{"formula": "Sc2TiAlC", "sg": "P4/mmm, No. 123", "xc": "r²SCAN", "density of states within about 0.2 eV of the Fermi level [states/eV per atom]": 0.459, "Drude plasma energy (mean over directions) [eV]": 2.987, "Drude plasma energy (in the basal plane) [eV]": 2.927, "Drude plasma energy (along c) [eV]": 3.103, "resistivity times mean free path, ρλ (mean over directions) [10⁻¹⁶ Ω m²]": 19.74, "resistivity times mean free path, ρλ (in the basal plane) [10⁻¹⁶ Ω m²]": 20.71}
{"formula": "Hf5TiSn2", "sg": "I4/mmm, No. 139", "xc": "r²SCAN+SOC", "density of states within about 0.4 eV of the Fermi level [states/eV per atom]": 1.005}
{"formula": "Ca3SeSi3", "sg": "Cmmm, No. 65", "xc": "r²SCAN", "formation energy [eV per atom]": -0.54}
{"formula": "Ba2La2O2Se2S", "sg": "C2/m, No. 12", "xc": "PBEsol", "volume [Å³ per atom]": 26.1}
{"formula": "HfCuGeSi", "sg": "P4/nmm", "xc": "PBEsol", "density of states within about 0.2 eV of the Fermi level [states/eV per atom]": 0.401, "shear modulus (Hill average) [GPa]": 87.72, "Young's modulus (Hill average) [GPa]": 217.5, "elastic constant C11 [GPa]": 235.0, "elastic constant C12 [GPa]": 97.25, "elastic constant C13 [GPa]": 97.54}
{"formula": "LaAgCdSb2", "sg": "P3m1, No. 156", "case": "at a pressure of 1 GPa", "xc": "r²SCAN", "remark": "without LO-TO splitting", "highest zone-center phonon frequency [cm⁻¹]": 147}
{"formula": "KAlSe2O8", "sg": "C2/m, No. 12", "xc": "HSE06", "calculated band gap [eV]": 5.56}
{"formula": "ScBrI2", "sg": "Cm, No. 8", "xc": "rVV10", "volume [Å³ per atom]": 41.2}
{"formula": "Tl2HgSiSe4", "sg": "I-42m", "case": "at 1 GPa", "xc": "LDA", "calculated band gap [eV]": 0.34}
{"formula": "MoCuAl2", "sg": "P4/mmm, No. 123", "xc": "PBEsol", "longitudinal speed of sound in a polycrystal [km/s]": 6.479, "transverse speed of sound in a polycrystal [km/s]": 3.542, "elastic Debye temperature [K]": 490.4}
{"formula": "YAuZnAl2", "sg": "I4mm, No. 107", "case": "cell parameters taken from YCuZnAl2", "xc": "r²SCAN", "resistivity at 300 K [μΩ cm]": 11.7}
{"formula": "ZrTaSnTe6", "sg": "P3m1, No. 156", "xc": "rVV10", "formation energy [eV per atom]": -0.35}
{"formula": "β-beryllium oxide", "xc": "r²SCAN+D3(BJ)", "static dielectric constant": 6.7, "measured": "BeO (P63mc): static permittivity = 6.7 (at 1 GHz)"}
{"formula": "FePtNi", "sg": "I4mm, No. 107", "case": "ε_biax = +2.4% in the (110) plane", "xc": "PBEsol", "calculated band gap [eV]": 0.00}
{"formula": "KAgF2", "sg": "P63/mmc, No. 194", "xc": "r²SCAN", "hole mass (harmonic mean over directions) [m_e]": 5.680}
{"formula": "Ga4Al2N3P3", "sg": "P3m1, No. 156", "xc": "PET-OMAD-S (machine-learned potential)", "volume [Å³ per atom]": 15.1}
{"formula": "nickel digermanide", "sg": "Fm-3m, No. 225", "xc": "PBEsol", "remark": "doubtful", "density of states within about 0.4 eV of the Fermi level [states/eV per atom]": 0.338}
{"formula": "Hg6S5Se", "sg": "P3m1, No. 156", "xc": "PBEsol", "lowest optical phonon at the zone centre (negative if imaginary) [cm⁻¹]": 16.56, "mean lattice thermal conductivity at 300 K [W/(m K)]": 0.823, "lattice thermal conductivity across the c axis at 300 K [W/(m K)]": 0.834, "lattice thermal conductivity along the c axis at 300 K [W/(m K)]": 0.800, "mean lattice thermal conductivity at 300 K with a single isotope of each element [W/(m K)]": 0.825}
{"formula": "indium phosphate", "sg": "Cmmm, No. 65", "xc": "r²SCAN", "remark": "without LO-TO splitting", "highest zone-center phonon frequency [cm⁻¹]": 877}
{"formula": "Ba2Mg2Te3Se", "sg": "Pm, No. 6", "xc": "PBEsol", "volume [Å³ per atom]": 31.2}
{"formula": "CaCo2SiPb", "sg": "I4mm, No. 107", "xc": "HISS", "calculated band gap [eV]": 0.00}
{"formula": "Al4AsSb3", "sg": "I-42m, No. 121", "xc": "LDA", "remark": "doubtful", "mean electron effective mass [electron masses]": 0.23}
{"formula": "Eu4O4SeS", "sg": "C2/m, No. 12", "xc": "r²SCAN", "volume [Å³ per atom]": 18.1}
{"formula": "Zn3CdSSe2Te", "sg": "P1, No. 1", "case": "-0.8% [001] uniaxial strain", "xc": "HSE06", "calculated band gap [eV]": 2.02}
{"formula": "MgZnSi2As4", "sg": "Pc, No. 7", "xc": "PBEsol", "remark": "doubtful", "mean electron effective mass [electron masses]": 0.13}
{"formula": "Ga2TaSbO8", "sg": "Cmmm, No. 65", "xc": "PBEsol", "hole mass (harmonic mean over directions) [m_e]": 1.585, "shear modulus (Hill average) [GPa]": 100.4, "Young's modulus (Hill average) [GPa]": 258.8, "Poisson's ratio (Hill average)": 0.288, "longitudinal speed of sound in a polycrystal [km/s]": 6.825}
{"formula": "SrMg2H6", "sg": "P-31m", "case": "-2.25% biaxial strain in the (11-20) plane", "xc": "HSE06", "calculated smallest direct gap [eV]": 4.010, "energy relative to the unstrained cell [meV/atom]": 2.889, "mean in-plane stress, positive in tension [GPa]": -1.619}
{"formula": "zinc tantalate", "sg": "P42/mnm, No. 136", "xc": "SevenNet-0 (machine-learned potential)", "volume [Å³ per atom]": 11.9, "measured": "ZnTa2O6 (Pbcn): volume = 11.32 Å³/atom (diffraction)"}
{"formula": "Li2HgGeTe4", "sg": "I-42m, No. 121", "xc": "HSE06", "formation energy [eV per atom]": -0.54}
{"formula": "RuPdAs", "sg": "F-43m, No. 216", "xc": "r²SCAN", "remark": "without LO-TO splitting", "highest zone-center phonon frequency [cm⁻¹]": 240}
{"formula": "CdSe", "sg": "P42/mnm", "xc": "GAM", "volume [Å³ per atom]": 33.0, "measured": "CdSe (P63mc): volume = 28.05 Å³/atom (diffraction)"}
{"formula": "Zn2AsN3", "sg": "Cmc21, No. 36", "xc": "MS-PBEl", "mean electron effective mass [electron masses]": 0.16}